rhombohedral KH3Cl4 [R3m, No. 160] / r2SCAN+rVV10 / density: 1.59 g/cm³ / energy above competing phases: 32 meV/atom / cohesive energy: 2.68 eV/atom
half-Heusler LiMgBi [F-43m, No. 216] / HSE / calculated band gap: 1.09 eV [experiment: band gap = 0.4 eV (antifluorite type)]
ErOCl [P63mc] / r2SCAN+rVV10 (remark: 4f moments left out) / magnetic moment: 0.00 μB/atom
orthorhombic NaBi3O4I2 [Amm2, No. 38] / HSE06 with spin-orbit coupling / share of the conduction edge's spins on one axis in HSE06: 64 % / spin splitting at the conduction edge in HSE06: 377 meV / band gap with spin-orbit coupling in HSE06: 2.02 eV / spin splitting at the valence edge in HSE06: 8 meV / Rashba coefficient of the conduction edge in HSE06: 2.11 eV Å / overall share of the conduction edge's spins on one axis in HSE06: 55 %
orthorhombic Li8Sb3 (lithium antimonide) [Immm, No. 71] / a learned potential, harmonic, on a structure that the potential relaxed and DFT didn't / lowest optical phonon at Γ (negative if imaginary) by a learned potential: 68 cm⁻¹ / highest phonon at Γ without the LO shift by a learned potential: 385 cm⁻¹ / lowest phonon among the waves that double the cell (negative if imaginary) by a learned potential: 42 cm⁻¹ / most imaginary phonon (negative, or 0 if there is none) by a learned potential: 0 cm⁻¹ / top of the phonon spectrum by a learned potential: 396 cm⁻¹ / mean phonon frequency by a learned potential: 229 cm⁻¹
cubic Sr3CaF8 (strontium calcium fluoride) [Pm-3m, No. 221] / r²SCAN / formation energy: -4.23 eV/atom
monoclinic Rb2Ge2O5 [C2/c, No. 15] / HSE / calculated band gap: 5.07 eV
monoclinic Tl2Ti2O5 (thallium titanium oxide) [C2/m, No. 12] / r²SCAN / volume: 16.2 Å³/atom
monoclinic Na5Bi2H (sodium bismuth hydride) [C2/m, No. 12] / r²SCAN / formation energy: -0.32 eV/atom
rhombohedral MgNiF6 (magnesium nickel fluoride) [R-3, No. 148] / r2SCAN+U / volume: 11.0 Å³/atom
CsCu4S3 [P4/mmm] / phonons alone in r2SCAN, at 300 K / mean free path of electrons at 300 K in r2SCAN: 3.1 nm
CsRbBr5Cl [R3m] / G₀W₀@r2SCAN (with r2SCAN's spin-orbit coupling added) / calculated least direct gap by G0W0 with spin-orbit coupling: 4.61 eV / calculated excess of the least direct gap over the band gap by G0W0 with spin-orbit coupling: 0.24 eV
tetragonal Zn7O6Cl2 [P-4m2, No. 115] / r2SCAN+rVV10 / holes' distance to the next band at their edge: 0.50 eV / electrons' least distance to the next band, among the states near their edge: 0.81 eV / holes' least distance to the next band, among the states near their edge: 0.00 eV / mean electron mass within the layers: 0.28 mₑ
trigonal Co2Be2P (cobalt beryllium phosphide) [P-3m1, No. 164] / the learned potential PET-OMATPES, at its own relaxed structure and not DFT's / volume in a learned potential, at its own relaxed structure: 10.41 Å³ per atom / formation energy in a learned potential, at its own relaxed structures: -0.139 eV per atom / energy above rivals in a learned potential, at its own relaxed structures: 269 meV per atom
monoclinic NaSbSe2 [C2/c, No. 15], gap: HSE06, wavelength: 589, thickness: 500 / an independent-particle absorption spectrum with spin-orbit coupling (r2SCAN, with HSE06's shift) / calculated height of the onset of absorption above the band gap with spin-orbit coupling: 0.30 eV / refractive index at 589 nm with spin-orbit coupling: 3.71 / birefringence at 589 nm with spin-orbit coupling: 0.806
Cs3NaTe2 [Cmcm] / r²SCAN / density: 3.71 g/cm³ / cohesive energy: 2.47 eV/atom
monoclinic AsOBr [C2, No. 5] / r2SCAN+D4 / volume: 24.1 Å³/atom
AlB2-type yttrium diboride [P6/mmm, No. 191] / linear response in r2SCAN / electron-phonon coupling λ in r2SCAN: 0.41
cubic KNa3H4 (potassium sodium hydride) [Pm-3m, No. 221] / rev-vdW-DF2 / formation energy: -0.22 eV/atom
Er2NiSn6 [Cmmm] / r²SCAN / formation energy: -0.46 eV/atom
PdSb6 [R-3] / r²SCAN / density: 7.47 g/cm³ / energy above competing phases: 90 meV/atom / cohesive energy: 2.82 eV/atom / states at Fermi level: 0.47 per eV per atom
orthorhombic NaCuZrSe3 (sodium copper zirconium selenide) [Cmcm, No. 63] / HSE / calculated band gap: 0.95 eV [experiment: NaCuZrSe3 (Pnma): optical gap = 1.0 eV (at an unstated temperature, by diffuse reflectance, on a powder)]
trigonal Mg5Zn3Ta4O18 (magnesium zinc tantalum oxide) [P3, No. 143] / r2SCAN+rVV10 / density: 6.85 g/cm³ / energy above competing phases: 10 meV/atom
monoclinic barium carbonate / r²SCAN / density: 4.18 g/cm³ / energy above competing phases: 15 meV/atom / cohesive energy: 6.07 eV/atom [experiment: BaCO3 (Pnma): density = 4.3 g/cm³ (synthetic)]